First-principles data

We ran MACE-MPA-0 (machine-learned potential) on ordered MnAs<sub>0.25</sub>P<sub>0.75</sub> [P-6m2, #187] (remark: doubtful: it relaxed to a cell whose proportions differ from the given one's by over 8%; without LO-TO splitting) and found that its highest-frequency Γ mode without LO–TO splitting is 310 cm⁻¹.
We ran PET-MAD-S 1.6 (machine-learned potential) on STe<sub>2</sub>Zn<sub>3</sub> [I4/mmm, #139] (remark: without LO-TO splitting) and found that its highest-frequency Γ mode without LO–TO splitting is 296 cm⁻¹.
When H<sub>3</sub>Mg<sub>3</sub>N [Pm-3m, #221] is calculated with DFT-PBEsol (remark: without LO-TO splitting), the highest-frequency Γ mode without LO–TO splitting is 1035 cm⁻¹.
We ran DFT (r2SCAN) on hexagonal diamond Si [P63/mmc] (+0.8% uniaxial strain along [0001]) (remark: without LO-TO splitting) and found that its highest-frequency Γ mode without LO–TO splitting is 512 cm⁻¹. Experiment gives unstrained Si (4-layer polytype, P63/mmc) a highest zone-centre phonon of 516 cm⁻¹ (powder, Raman at room temperature).
We ran SevenNet-l3i5 (machine-learned potential) on FLuTe [R-3m, #166] (remark: without LO-TO splitting) and found that its highest-frequency Γ mode without LO–TO splitting is 418 cm⁻¹.
We ran DFT-PBEsol on HgIn [R-3m, #166] ((0001)-plane biaxial strain: +2.4%, cell clamped out of plane) (remark: without LO-TO splitting) and found that its highest-frequency Γ mode without LO–TO splitting is 118 cm⁻¹.
When a two-dimensional crystal of CGe is calculated with PBE+D3 (remark: without LO-TO splitting), the highest-frequency Γ mode without LO–TO splitting is 823 cm⁻¹.
We ran PET-OMat-S (machine-learned potential) on S<sub>2</sub>Sn [Fd-3m, #227] (remark: without LO-TO splitting) and found that its highest-frequency Γ mode without LO–TO splitting is 306 cm⁻¹. Experiment gives S2Sn (P-3m1) a highest zone-centre phonon of 339 cm⁻¹ (single crystal, room-temperature far-infrared reflectivity).
When LaYO3 [P3m1] (+1.5% uniaxial strain along [0001]) is calculated with PET-OMAD-S+D3(BJ) (machine-learned potential) (remark: without LO-TO splitting), the highest-frequency Γ mode without LO–TO splitting is 472 cm⁻¹.
We ran SevenNet-0+D3(BJ) (machine-learned potential) on CaH<sub>2</sub>I<sub>2</sub>K<sub>2</sub> [P4/mmm, #123] (remark: without LO-TO splitting) and found that its highest-frequency Γ mode without LO–TO splitting is 1034 cm⁻¹.
We ran PET-OMat-S (machine-learned potential) on NiSbSe<sub>4</sub> [P2/m, #10] (remark: doubtful: it relaxed to a cell whose proportions differ from the given one's by over 8%; without LO-TO splitting) and found that its highest-frequency Γ mode without LO–TO splitting is 242 cm⁻¹.
When Ag<sub>2</sub>Br<sub>4</sub>Pd [P4/mmm, #123] is calculated with DFT-PBEsol (remark: without LO-TO splitting), the highest-frequency Γ mode without LO–TO splitting is 272 cm⁻¹.
When O<sub>8</sub>SiTi<sub>3</sub> [C2/m, #12] is calculated with DFT-PBE (remark: without LO-TO splitting), the highest-frequency Γ mode without LO–TO splitting is 794 cm⁻¹.
When Cs<sub>2</sub>I<sub>6</sub>Sn [Fm-3m, #225] (+1.5% biaxial strain parallel to (001)) is calculated with DFT-PBEsol (remark: without LO-TO splitting), the highest-frequency Γ mode without LO–TO splitting is 159 cm⁻¹.
We ran DFT (r2SCAN) on ordered In<sub>0.5</sub>Ga<sub>0.25</sub>Al<sub>0.25</sub>P [Cm, #8] (-1% biaxial strain parallel to (001)) (remark: without LO-TO splitting) and found that its highest-frequency Γ mode without LO–TO splitting is 437 cm⁻¹.
When fluorite-type BaCl<sub>2</sub> ([001] axis strained by +1.5%, remaining dimensions unchanged) is calculated with DFT-PBE (remark: without LO-TO splitting), the highest-frequency Γ mode without LO–TO splitting is 151 cm⁻¹.
We ran DFT-PBE on tetragonal O<sub>2</sub>Zr (-3.6% biaxial strain parallel to (001)) (remark: without LO-TO splitting) and found that its highest-frequency Γ mode without LO–TO splitting is 693 cm⁻¹. When unstrained O2Zr (tetragonal, P42/nmc) is measured, the highest zone-centre phonon is 648 cm⁻¹ (powder, Raman spectroscopy).
We ran DFT-PBEsol on Ba<sub>2</sub>ClP [R-3m, #166] (+1.6% [11-20] uniaxial strain) (remark: without LO-TO splitting) and found that its highest-frequency Γ mode without LO–TO splitting is 218 cm⁻¹.
When β-LiPb [Pm-3m] is calculated with PET-OMat-S (machine-learned potential) (remark: without LO-TO splitting), the highest-frequency Γ mode without LO–TO splitting is 241 cm⁻¹.
We ran PET-OMat-S (machine-learned potential) on Mn3Ag2Cu [P3m1] (remark: without LO-TO splitting) and found that its highest-frequency Γ mode without LO–TO splitting is 242 cm⁻¹.
We ran DFT-PBE on B2 AlNi [Pm-3m, #221] (-0.8% [001] uniaxial strain) (remark: without LO-TO splitting) and found that its highest-frequency Γ mode without LO–TO splitting is 291 cm⁻¹.
When NaBiNb2O6 [P4mm] is calculated with MACE-MPA-0 (machine-learned potential) (remark: without LO-TO splitting), the highest-frequency Γ mode without LO–TO splitting is 619 cm⁻¹.
We ran DFT-PBE on SnTi<sub>2</sub>Zn [Pmmm, #47] (remark: without LO-TO splitting) and found that its highest-frequency Γ mode without LO–TO splitting is 255 cm⁻¹.
When Hg<sub>3</sub>S<sub>2</sub>Se [P3m1, #156] is calculated with DFT-PBE (remark: without LO-TO splitting), the highest-frequency Γ mode without LO–TO splitting is 252 cm⁻¹.
We ran MACE-MPA-0 (machine-learned potential) on HfS<sub>8</sub>VZr<sub>2</sub> [P-4m2, #115] (remark: without LO-TO splitting) and found that its highest-frequency Γ mode without LO–TO splitting is 323 cm⁻¹.
We ran DFT (LDA) on a two-dimensional crystal of HfSSe (remark: without LO-TO splitting) and found that its highest-frequency Γ mode without LO–TO splitting is 314 cm⁻¹.
We ran DFT-PBE on Al<sub>2</sub>NP [P3m1, #156] (remark: without LO-TO splitting) and found that its highest-frequency Γ mode without LO–TO splitting is 712 cm⁻¹.
When SrMgNb2O6 [P4/mmm] is calculated with MACE-MPA-0 (machine-learned potential) (remark: without LO-TO splitting), the highest-frequency Γ mode without LO–TO splitting is 709 cm⁻¹.
When As<sub>3</sub>Cd<sub>4</sub>Cs [P4/mmm, #123] is calculated with revPBE (remark: without LO-TO splitting), the highest-frequency Γ mode without LO–TO splitting is 178 cm⁻¹.
When a two-dimensional crystal of OPb is calculated with DFT-PBE (remark: without LO-TO splitting), the highest-frequency Γ mode without LO–TO splitting is 454 cm⁻¹.
We ran SevenNet-0+D3(BJ) (machine-learned potential) on AsNa<sub>3</sub> [Fm-3m, #225] (remark: without LO-TO splitting) and found that its highest-frequency Γ mode without LO–TO splitting is 184 cm⁻¹.
When Mg4As2S [P-6m2] is calculated with DFT-PBEsol (remark: without LO-TO splitting), the highest-frequency Γ mode without LO–TO splitting is 437 cm⁻¹.